1. monticellite (calcium magnesium orthosilicate): revTPSS average volume per atom 12 Å3/atom; vs measured: volume 12.20 Å³/atom (diffraction)
2. AlTi4N3 (space group P63/mmc): vdW-DF3-opt2 average volume per atom 11 Å3/atom; vs measured: volume 11.33 Å³/atom (diffraction)